| crystal | space group | case | experiment | functional | remark | result |
|---|---|---|---|---|---|---|
| Ag2Se | Cmcm | - | Ag2Se (P212121): density 8 g/cm³ | PBEsol | - | lattice constant a 4.604 Å; lattice constant b 7.764 Å; lattice constant c 7.275 Å; density 7.528 g/cm³; mean distance to the nearest neighbour 2.533 Å; shortest distance between two atoms 2.501 Å |
| GeBiSbTe4 | R3m, No. 160 | point defect Al_Ge, substitution level 1/4 | - | rev-vdW-DF2 | - | lattice constant a 4.305 Å; lattice constant c 41.35 Å; mean distance from the doped site to its 3 nearest neighbours 2.792 Å; change in volume per atom -0.684 % |
| Mg3Al2Si3N8 | Pm | - | - | r2SCAN | doubtful | hole mass (harmonic mean over directions) 1.422 m_e |
| TaRuN | P4/nmm | neutral Ru vacancy, 24-atom cell, from the pure elements | - | PBEsol | doubtful: it includes the strain energy of another functional's geometry | formation energy 1.13 eV |
| ZrNi<sub>4</sub>As<sub>2</sub>(001) surface | P4<sub>2</sub>/mnm, no. 136 | thickness t = 7.4 Å | - | WC | doubtful: it includes the strain energy of another functional's geometry | surface energy 1.96 J/m2 |
| Sn<sub>3</sub>Hf<sub>3</sub>S<sub>6</sub>TeSe<sub>5</sub> | P31m, no. 157 | - | - | PBE | - | hole mass (harmonic mean over directions) 0.305 m_e |
| Sn3N4 | P31c | - | - | r2SCAN | - | formation energy 0.21 eV/atom |
| Ti<sub>3</sub>Se<sub>4</sub>(0001) surface | P6<sub>3</sub>/m, no. 176 | thickness t = 7.1 Å | - | SevenNet-l3i5 (machine-learned potential) | - | surface energy 0.68 J/m2 |
| Fe<sub>2</sub>CoPdNi<sub>4</sub> | Pmmm, no. 47 | - | - | PBEsol | - | density of states within about 0.4 eV of the Fermi level 0.815 states/eV per atom; spin polarisation near the Fermi level -55.90 %; largest spin moment on one atom 2.846 μB |
| rock-salt PbSe | Fm-3m | As substituting for Se, 1 in 16 | - | r2SCAN | - | substitution energy 1.79 eV |
| As3P | R-3m | - | - | HSEsol | - | calculated band gap 0.00 eV |
| 2H epsilon-gallium selenide | - | atomically thin sheet, 4 monolayers | GaSe (P-6m2): ionisation energy 5.4 eV (ultraviolet photoemission in ultrahigh vacuum) | r²SCAN+D3(BJ) | - | ionization potential 5.45 eV |
| MoPt2-type VNi<sub>2</sub>(010) surface | - | thickness t = 8.8 Å | - | PBEsol | - | mean distance to the nearest neighbour 2.459 Å; distance between the film's outermost nuclei 7.034 Å; shortest distance between two atoms 2.427 Å |
| PdSn<sub>4</sub>(001) surface | Ccce, no. 68 | thickness t = 9.8 Å | - | PBE | - | work function 4.27 eV |
| CoAg | P4/nmm | - | - | EAM (force field) | - | bulk modulus 135 GPa |
| CoCuSn<sub>2</sub> | P-3m1, no. 164 | Zn-for-Co substitution (Zn<sub>Co</sub>), 25% Zn substitution | - | r2SCAN | - | density of states within about 0.4 eV of the Fermi level 0.517 states/eV per atom |
| 4H-Au | P63/mmc | (0001) surface, 4.8 Å film | - | PBE | - | density of states within about 0.2 eV of the Fermi level 0.310 states/eV per atom |
| MgLiP | P-62m, no. 189 | - | MgLiP (F-43m): band gap 2.43 eV (optical) | PBE | - | calculated band gap 0.30 eV |
| NbWS<sub>2</sub>Se<sub>2</sub> | P-6m2, no. 187 | Bi-for-W substitution (Bi<sub>W</sub>), substituted fraction x = 1/4 | - | TPSS | - | density of states within about 0.4 eV of the Fermi level 0.508 states/eV per atom |
| GeSi<sub>2</sub>N<sub>4</sub> | P2<sub>1</sub>/m, no. 11 | C-for-N substitution (C<sub>N</sub>) (site 3 of 4), substituted fraction x = 1/16 | - | WC | - | net spin moment of the cell 1 μB; largest spin moment on one atom 0.562 μB |
| NbVN<sub>2</sub>(11-20) surface | P3m1, no. 156 | thickness t = 9.2 Å | - | WC | - | density of states within about 0.2 eV of the Fermi level 0.715 states/eV per atom |
| Ba<sub>2</sub>CuH<sub>6</sub> | Cmce, no. 64 | O-for-H substitution (O<sub>H</sub>) (site 3 of 3), 8.33% O substitution | - | PBEsol | - | lattice constant a 14.15 Å; lattice constant b 5.820 Å; lattice constant c 5.820 Å; mean distance from the doped site to its nearest neighbour 1.918 Å |
| W2SSe3 | C2/m | sheet, 2 layers | - | GLLB-SC | - | electron effective mass 0.40 m_e |
| PdWO<sub>4</sub> | Cmmm, no. 65 | atomically thin sheet, 1-layer | - | rev-vdW-DF2 | - | work function 6.70 eV |